{"formula": "YSc3In2N6", "sg": "P3m1", "case": "+1.5% biaxial strain in the (10-10) plane", "xc": "r²SCAN+D3(BJ)-ATM+SOC", "volume [Å^3/atom]": 12.5}
{"formula": "Sr2Mg2SiGe", "sg": "Pmc21", "xc": "PET-OMAD-S (machine-learned potential)", "modulus of rigidity (Hill average) [GPa]": 32.31, "VRH Young's modulus [GPa]": 77.03, "max. Γ phonon freq. (computed cell) [cm-1]": 263.7, "mixing energy relative to SrMgSi and SrMgGe in the Pnma structure [meV/atom]": -0.442, "isotropic Poisson ratio (VRH)": 0.192, "polycrystalline P-wave velocity [km/s]": 4.847}
{"formula": "LaAgMo₂O₈ (silver lanthanum molybdate)", "sg": "#82", "case": "at 5 gigapascals", "xc": "GGA-PBEsol", "lowest zone-centre optic mode frequency (negative when imaginary) [cm-1]": 73.66, "average high-frequency dielectric constant": 5.438, "n_∞ (orientational average)": 2.332, "birefringence n_∥ − n_⊥ relative to the optic axis": -0.051}
{"formula": "HfZrN₂O", "sg": "#107", "xc": "HLE17", "remark": "doubtful", "hole conductivity effective mass (directional harmonic mean) [m₀]": 0.666}
{"formula": "InGa₂AlSb₄", "sg": "#121", "xc": "GGA-PBEsol", "volume [Å^3/atom]": 30.2}
{"formula": "ordered MgSe₀.₇₅Te₀.₂₅", "sg": "#8", "case": "uniaxial [010] strain of +0.5%", "xc": "r²SCAN", "volume [Å^3/atom]": 28.1}
{"formula": "BaMgSe₂", "sg": "#59", "xc": "GGA-PBEsol", "average high-frequency dielectric constant": 5.885, "n_∞ (orientational average)": 2.426}
{"formula": "HfNi₂Cu", "sg": "#119", "xc": "HSE12s", "density of states N(E) averaged over approximately E_F ± 0.2 eV [states/eV per atom]": 0.204, "Fermi velocity averaged over the Fermi surface [10⁵ m/s]": 7.931}
{"formula": "CsY2TlSe4", "sg": "P-6m2", "case": "+0.5% uniaxial strain along [0001]", "xc": "GGA-PBEsol", "remark": "without LO-TO splitting", "top zone-centre optical mode [cm-1]": 225}
{"formula": "CaScTaAu₂", "sg": "#119", "xc": "GGA-PBEsol", "lowest zone-centre optic mode frequency (negative when imaginary) [cm-1]": 73.19}
{"formula": "Mg₃Zn₂Se₂Te₃", "sg": "#44", "xc": "SevenNet-0 (machine-learned potential)", "bulk modulus B [GPa]": 42}
{"formula": "BiSeBr (bismuth selenobromide)", "sg": "#11", "observed": "BiSeBr (Pnma): highest zone-centre phonon 180 cm⁻¹ (film, Raman)", "xc": "LDA", "remark": "without LO-TO splitting", "top zone-centre optical mode [cm-1]": 186}
{"formula": "NbOClBr2", "sg": "C2", "xc": "HSE06+D3(BJ)", "computed band gap [eV]": 3.20}
{"formula": "La₂GeMoO₈", "sg": "#82", "case": "+1.6% (001) biaxial strain", "xc": "GGA-PBEsol", "volume [Å^3/atom]": 13.6}
{"formula": "PdAgN₂", "sg": "#194", "xc": "GGA-PBEsol", "density of states N(E) averaged over approximately E_F ± 0.2 eV [states/eV per atom]": 0.810, "modulus of rigidity (Hill average) [GPa]": 43.86, "VRH Young's modulus [GPa]": 121.6, "elastic stiffness constant C11 [GPa]": 215.3, "elastic stiffness constant C12 [GPa]": 136.4, "elastic stiffness constant C13 [GPa]": 134.7}
{"formula": "ordered SnS₁.₂₅Se₀.₇₅", "sg": "#156", "xc": "LDA", "hole conductivity effective mass (directional harmonic mean) [m₀]": 0.635}
{"formula": "CuInS₂ (copper indium sulfide)", "sg": "#160", "observed": "CuInS2 (chalcopyrite, I-42d): Debye temperature 264 K", "xc": "GGA-PBEsol", "θ_D from elastic constants [K]": 263.4}
{"formula": "Mn₂NiGe", "sg": "#123", "xc": "SOGGA", "net magnetization [μB per atom]": 1.48}
{"formula": "NbRuMo₄", "sg": "#35", "xc": "GGA-PBEsol", "density of states N(E) averaged over approximately E_F ± 0.2 eV [states/eV per atom]": 0.993, "spin polarization near the Fermi level [%]": -1.81, "maximum spin magnetic moment on a single atom [Bohr magnetons]": 0.147}
{"formula": "RbKPb₂S₃", "sg": "#8", "xc": "r²SCAN", "volume [Å^3/atom]": 33.4}
{"formula": "3R-WS2", "sg": "R3m", "case": "-0.5% uniaxial strain along [11-20]", "observed": "unstrained WS2 (3R, R3m): smallest direct gap 2.06 eV (77 K, A exciton transition energy, exciton binding not added)", "xc": "HSE06+D3(BJ)", "computed minimum direct energy gap [eV]": 2.366}
{"formula": "SrCuSn", "sg": "#194", "xc": "LDA", "density of states N(E) averaged over approximately E_F ± 0.2 eV [states/eV per atom]": 0.927}
{"formula": "Cd2HgS2Te", "sg": "I-4m2", "xc": "LDA", "volume [Å^3/atom]": 26.8}
{"formula": "ordered TlI₀.₅Cl₀.₅", "sg": "#38", "case": "+1% (001) biaxial strain", "xc": "RS-DDH", "computed band gap [eV]": 2.63}
{"formula": "HfZr₂Rh₆Ga₃", "sg": "#71", "case": "at 5 gigapascals", "xc": "HSE", "volume [Å^3/atom]": 15.0}
{"formula": "L12 ZrRh₃", "sg": "#221", "case": "+3.6% (111) biaxial strain", "xc": "HSE03", "computed band gap [eV]": 0.00}
{"formula": "Cs2Cd2SnTe4", "sg": "C2/m", "case": "-3% uniaxial strain along [100]", "xc": "HSE", "computed band gap [eV]": 1.66}
{"formula": "ordered Cd₀.₆Hg₀.₄S", "sg": "#160", "case": "uniaxial [0001] strain of -2%", "xc": "GGA-PBEsol", "computed band gap [eV]": 0.17}
{"formula": "MgHf₃N", "sg": "#221", "xc": "vdW-DF", "volume [Å^3/atom]": 18.3}
{"formula": "KNaCa₂Cl₂Br₄", "sg": "#38", "xc": "TPSSh", "computed band gap [eV]": 5.54}
{"formula": "TiNbNi₂Zn₂", "sg": "#164", "xc": "GGA-PBEsol", "formation enthalpy [eV/atom]": -0.31}
{"formula": "TiS₂ (titanium disulfide)", "sg": "#136", "xc": "HISS", "lowest zone-centre optic mode frequency (negative when imaginary) [cm-1]": 48.65}